DFT results

Within DFT (LDA), β′-RuTa (compare: elements) is found to have a volume in LDA of 15.17 Å³ per atom and a formation energy in LDA of -0.279 eV per atom. Experiment gives it a volume of 15.37 Å³/atom (diffraction).

Within DFT (LDA), Ta3Cr3N (Fd-3m) (compare: mixture) is found to have a volume in LDA of 12.71 Å³ per atom, a formation energy in LDA of -0.560 eV per atom and a largest moment on an atom in LDA of 0.00 μB.

BaIn2Sb4 (Pnma) (compare: mixture) was studied in DFT (LDA), where its volume in LDA equals 30.74 Å³ per atom and its formation energy in LDA equals -0.393 eV per atom.

Sr2Mg12Pt7 (P-6) (compare: mixture) was studied in DFT (LDA), where its volume in LDA equals 19.08 Å³ per atom and its formation energy in LDA equals -0.710 eV per atom.

Li9SrPd3 (C2/m) (compare: elements) was studied in DFT (LDA), where its volume in LDA equals 16.52 Å³ per atom and its formation energy in LDA equals -0.279 eV per atom.

Within DFT (LDA), calcite LuBO3 (#167) (compare: structure) is found to have a volume in LDA of 10.83 Å³ per atom and a formation energy in LDA of -3.375 eV per atom. Experimentally, LuBO3 (R-3c) has a volume of 11.31 Å³/atom (diffraction).

CuPr3Si2 (#62) (compare: elements) was studied in DFT (LDA) (remark: 4f levels left out), where its volume in LDA equals 23.15 Å³ per atom and its formation energy in LDA equals -0.560 eV per atom.

Within DFT (LDA), AlNb3C2 (#194) (compare: elements) is found to have a volume in LDA of 12.97 Å³ per atom and a formation energy in LDA of -0.629 eV per atom.

La3SiN (#62) (compare: mixture) was studied in DFT (LDA), where its volume in LDA equals 23.60 Å³ per atom, its formation energy in LDA equals -0.947 eV per atom and its largest moment on an atom in LDA equals 0.00 μB.

Fe2Y3Si3 (#63) (compare: mixture) was studied in DFT (LDA), where its volume in LDA equals 17.25 Å³ per atom, its formation energy in LDA equals -0.739 eV per atom and its largest moment on an atom in LDA equals 0.00 μB.

Within DFT (LDA), YInAs2O8 (#119) (compare: mixture) is found to have a volume in LDA of 12.23 Å³ per atom and a formation energy in LDA of -2.174 eV per atom.

Al2CoY (#63) (compare: mixture) was studied in DFT (LDA), where its volume in LDA equals 16.67 Å³ per atom and its formation energy in LDA equals -0.585 eV per atom.

Within DFT (LDA), InGe6Te8 (R-3) (compare: mixture) is found to have a volume in LDA of 27.81 Å³ per atom and a formation energy in LDA of -0.015 eV per atom.

Within DFT (LDA), Rh5NiTa2 (#55) (compare: elements) is found to have a volume in LDA of 13.58 Å³ per atom and a formation energy in LDA of -0.589 eV per atom.

Ag5Ca3 (#189) (compare: mixture) was studied in DFT (LDA), where its volume in LDA equals 21.96 Å³ per atom and its formation energy in LDA equals -0.291 eV per atom.

Within DFT (LDA), InSb2Te4 (#166) (compare: mixture) is found to have a volume in LDA of 29.86 Å³ per atom and a formation energy in LDA of -0.153 eV per atom.

Within DFT (LDA), α-WC (compare: elements) is found to have a volume in LDA of 10.13 Å³ per atom and a formation energy in LDA of -0.254 eV per atom. Measurements on it find a volume of 10.38 Å³/atom (diffraction) and a formation enthalpy of -38.1 kJ/mol (hexagonal, 298 K, error above 10%).

Zr4CN3 (#166) (compare: mixture) was studied in DFT (LDA), where its volume in LDA equals 11.82 Å³ per atom and its formation energy in LDA equals -1.857 eV per atom.

Within DFT (LDA), hcp Fe (compare: elements) is found to have a volume in LDA of 9.54 Å³ per atom, a formation energy in LDA of 0.000 eV per atom and a largest moment on an atom in LDA of 0.00 μB. In experiments on Fe (Im-3m), the volume is 11.78 Å³/atom (diffraction).

kotulskite (PdTe) (P63/mmc) (compare: mixture) was studied in DFT (LDA), where its volume in LDA equals 20.53 Å³ per atom and its formation energy in LDA equals -0.379 eV per atom. Experiment gives it a volume of 21.17 Å³/atom (diffraction) and a formation enthalpy of -39 kJ/mol (298 K).

Within DFT (LDA), V5B6 (#65) (compare: mixture) is found to have a volume in LDA of 8.33 Å³ per atom and a formation energy in LDA of -0.890 eV per atom.

Zr5Al2C3 (R-3m) (compare: mixture) was studied in DFT (LDA), where its volume in LDA equals 15.86 Å³ per atom and its formation energy in LDA equals -0.762 eV per atom.

Within DFT (LDA), Ni4HfAs2 (#136) (compare: elements) is found to have a volume in LDA of 12.49 Å³ per atom, a formation energy in LDA of -0.574 eV per atom and a largest moment on an atom in LDA of 0.00 μB.

Within DFT (LDA), Cu2Sn (P4/nmm) (compare: elements) is found to have a volume in LDA of 14.89 Å³ per atom and a formation energy in LDA of -0.009 eV per atom.